We ran HSE06@PBE on GaAlO3 (space group R3c) and found that its calculated direct gap E_g,dir is 5.763 eV. Experimentally, GaAlO3 (alloy, R-3c) has a band gap of 6.45 eV (film, XPS energy-loss onset). We ran PBE+D3(BJ) on InAlS3 (space group Cm) (-1% uniaxial strain along [010]) and found that its strain energy per atom is 0.611 meV atom⁻¹ and its uniaxial stress (tension positive) is -0.894 GPa. We ran DFT-LDA on zincblende GeSi and found that its average volume per atom is 20.9 Å³ per atom. We ran CHGNet 0.3.0 (machine-learned potential) on Gd2MoO8Si (space group I-4, No. 82) (biaxially strained by -1.5% in the (001) plane) and found that its strain energy per atom is 4.100 meV atom⁻¹ and its mean in-plane stress σ_∥ (positive = tensile) is -3.566 GPa. We ran revTPSS on Ge2Pd3PtSi2 (space group Pm, No. 6) ([010], [001] shear strain component = +6.75%) and found that its calculated band gap is 0.00 eV. We ran MACE-MPA-0+D3(BJ) (machine-learned potential) on BaO6PbSn2 (space group Amm2, No. 38) (remark: without LO-TO splitting) and found that its ω_max(Γ) is 663 cm-1. When AsScSe2Te (space group R3m, No. 160) is calculated with PBE+D3(BJ), the CBM effective mass is 1.00 m₀. When NbO6RuSr2 (space group P4/mmm, No. 123) (uniaxial [001] strain of +2%) is calculated with GGA-PBEsol, the average volume per atom is 12.6 Å³ per atom. When In4PN3 (space group P-43m) is calculated with RPBE, the average volume per atom is 18.6 Å³ per atom. We ran PBE0@PBE on a sheet of BiSb5Se3Te6 (uniaxial Δa/a_0 = +1.5%, with a the shortest lattice vector) and found that its calculated direct gap E_g,dir is 1.708 eV. We ran GGA-PBEsol on cubic perovskite cesium calcium fluoride (space group Pm-3m, No. 221) (biaxially strained by +1% in the (001) plane) and found that its ρ_calc is 4.165 g/cm3, its nearest-neighbor distance averaged over all atoms is 2.435 Å, its shortest bond length from Ca to its first coordination sphere is 2.232 Å, its d_max from Ca to its first coordination shell is 2.266 Å and its lattice strain perpendicular to the (001) planes is -0.484 %. We ran r²SCAN on BiCuOSe (space group P4/nmm, No. 129) and found that its directionally averaged hole effective mass (harmonic mean) is 0.609 m₀. When it is measured, the hole mass is 0.8 m_e (polycrystal, 298 K, density-of-states, undoped, single parabolic band analysis with acoustic phonon scattering, Seebeck and carrier concentration). We ran GGA-PBE on HfZrNb2O8 (space group C2/m) and found that its ρ_calc is 6.464 g/cm3, its nearest-neighbor distance averaged over all atoms is 2.065 Å, its lattice parameter along the a axis is 9.775 Å, its lattice parameter b is 6.273 Å, its lattice parameter c is 4.891 Å and its conventional unit cell angle β is 91.06 °. When gamma-copper(I) bromide (space group F-43m, No. 216) is calculated with GW (G₀W₀@PBE), the calculated band gap is 1.30 eV. Experimentally, it has a band gap of 2.98 eV (zincblende). When a sheet of tin selenide is calculated with PET-MAD-S 1.6 (machine-learned potential), the lowest ω_opt(Γ) (< 0 if imaginary) is 159.1 cm-1. We ran GGA-PBEsol on CO2Ti2 (space group I-4m2, No. 119) and found that its lattice parameter along the a axis is 3.263 Å, its lattice parameter c is 11.84 Å, its ρ_calc is 3.679 g/cm3, its nearest-neighbor distance averaged over all atoms is 1.873 Å, its shortest bond length from C to its first coordination sphere is 2.034 Å and its d_max from C to its first coordination shell is 2.034 Å.